At the PBE level, SrC2 (space group I4/mmm, #139) (in the CaC2 lattice) (remark: without LO-TO splitting) shows a top zone-centre optical mode of 1927 cm⁻¹. According to LDA, low quartz (SiO2) has a ΔE (vs. P41212 phase) of -12.48 meV/atom. At the PBE+D3(BJ) level, ZrMoS4 (space group P-6m2, #187) (uniaxially strained by -0.8% along [0001]) shows an average transverse strain of 0.037 %. According to MACE-MPA-0 (machine-learned potential), TiMoN2 (space group P-3m1, #164) (10 GPa) has an atomic volume of 9.7 A^3/atom. According to PBEsol, Al2B2N3Sb (space group P3m1, #156) (5 GPa) has an electronic DOS in a window of about ±0.2 eV centered on the Fermi energy of 0.185 states/eV per atom. According to LDA, Li2AuAgSn2 (space group P-6m2) (-1% biaxial strain in the (0001) plane) has an electronic DOS in a window of about ±0.2 eV centered on the Fermi energy of 0.262 states/eV per atom, a strain energy E_s of 2.622 meV/atom and an avg. in-plane stress (+ = tension) of -2.296 GPa. At the PET-OMAD-S (machine-learned potential) level, Ta2W3Ge5Si5 (space group Cm, #8) shows a Hill-averaged shear modulus G_H of 136.3 GPa and an E_VRH of 328.1 GPa. At the PBE level, Sn3Zn3As4 (space group P-42m, #111) (0.5 GPa) shows an atomic volume of 26.3 A^3/atom. At the PET-OMat-S (machine-learned potential) level, Ta2NbC3 (space group C2/m, #12) shows a Hill-averaged shear modulus G_H of 174.1 GPa and an E_VRH of 439.0 GPa. According to r2SCAN, Ti5SnN6 (space group C2/m, #12) (under biaxial strain of +4.5% in the (001) plane, other dimensions fixed) has an electronic DOS in a window of about ±0.4 eV centered on the Fermi energy of 0.541 states/eV per atom. At the PBE level, Al3BSb2As2 (space group Pmm2, #25) shows a minimum optical phonon frequency ω_min at the Γ point (imaginary modes negative) of 45.34 cm⁻¹. At the LDA level, Pt7Ge2Si2 (space group P3m1, #156) (in the Co7Ge2Si2 lattice) shows a mean nearest-neighbor separation of 2.311 Å and an average first-shell bond length around the Pt site of 2.496 Å. According to PBEsol, PdNiCu2Sn4 (space group P-3m1, #164) (in the PdNiAu2Sn4 lattice) has an electronic DOS in a window of about ±0.2 eV centered on the Fermi energy of 0.417 states/eV per atom. At the LDA level, BN (space group Fmm2, #42) (uniaxially strained by -2.4% along [100]) shows an orientationally averaged effective hole mass (harmonic average) of 0.880 m₀, a strain energy E_s of 14.03 meV/atom and a uniaxial stress (tension positive) of -21.41 GPa. At the PBEsol level, Sn3SiGe4 (space group P3m1, #156) (under biaxial strain of -2.4% in the (11-20) plane) shows a unit cell dimension a of 4.157 Å, a unit-cell edge length c of 13.52 Å, a mass per unit volume of 5.427 g/cm^3, a mean nearest-neighbor separation of 2.493 Å, a shortest Sn–X distance (X in the first shell) of 2.577 Å and a longest Sn bond length in the first coordination shell of 2.782 Å. According to LDA, K5RbS6 (space group Amm2, #38) (under biaxial strain of -4.5% in the (100) plane) has a computed direct gap E_g,dir of 1.319 eV. At the r2SCAN level, Ge2ZrHfO6 (space group P4/mmm, #123) (remark: doubtful) shows a conduction-band effective mass of 0.30 m₀. According to PET-MAD-S 1.6 (machine-learned potential), Sn2Bi2SeTe4 (space group Cm, #8) has a minimum optical phonon frequency ω_min at the Γ point (imaginary modes negative) of -69.60 cm⁻¹. According to Stillinger-Weber (force field), Zn5S2Se2Te (space group I-4m2) has a Hill-averaged shear modulus G_H of 30.50 GPa, an E_VRH of 81.67 GPa, an elastic tensor component C11 of 143.5 GPa, an elastic tensor component C12 of 55.40 GPa, an elastic tensor component C13 of 65.10 GPa and an elastic tensor component C33 of 106.5 GPa. According to PBE, ZnSiO3 (space group R32, #155) (uniaxially strained by +2.4% along [0001]) (remark: doubtful) has an orientationally averaged effective hole mass (harmonic average) of 1.335 m₀. According to PBE, Ti3SiO8 (space group Cmmm) (remark: doubtful: it includes the strain energy of another functional's geometry) has a formation enthalpy of -2.83 eV per atom. At the r2SCAN level, Ba2Sr2Ni3F14 (space group P-62m, #189) shows a net spin moment of 0.10 μB/atom. According to PBE, MoCoSi (space group F-43m, #216) has a net spin moment of 0.06 μB/atom. According to PBE+U, TlMnNiF6 (space group Imma, #74) has a net spin moment of 0.22 μB/atom. At the rev-vdW-DF2 level, FeSe (space group Cmme, #67) (under biaxial strain of -1.2% in the (001) plane) shows an atomic volume of 18.1 A^3/atom. Experimentally, unstrained FeSe (P4/nmm) has a volume of 19.68 Å³/atom (293 K, diffraction). At the r2SCAN level, ScGaO3 (space group C2/m) shows a computed band-gap energy of 4.58 eV. According to MACE-MPA-0 (machine-learned potential), NbRu3O8 (space group Cmmm, #65) (uniaxially strained by -3% along [100]) has a strain energy E_s of 6.849 meV/atom and a uniaxial stress (tension positive) of -6.624 GPa. At the PBE level, TiPt (space group R-3m, #166) shows an electronic DOS in a window of about ±0.2 eV centered on the Fermi energy of 1.349 states/eV per atom, a mean carrier speed at the Fermi energy of 3.291 10⁵ m/s and an energy relative to the CsCl-type phase of 213.1 meV/atom. According to PBE, MgGeN2 (space group R3m) has an atomic volume of 12.3 A^3/atom. At the PBEsol+D4 level, KNa2LiO2 (space group I4mm, #107) (remark: without LO-TO splitting) shows a top zone-centre optical mode of 863 cm⁻¹. At the r2SCAN level, HfGeO4 (space group I41/a, #88) (remark: doubtful) shows an orientationally averaged effective hole mass (harmonic average) of 1.440 m₀. According to PBE, TiZrO4 (space group P-4m2, #115) has a formation enthalpy of -3.12 eV per atom. In the lab, TiZrO4 (orthorhombic alpha-PbO2 type, disordered, Pbcn) shows a formation enthalpy of -2015 kJ/mol (powder, 298 K, oxide-melt solution calorimetry with tabulated oxide enthalpies).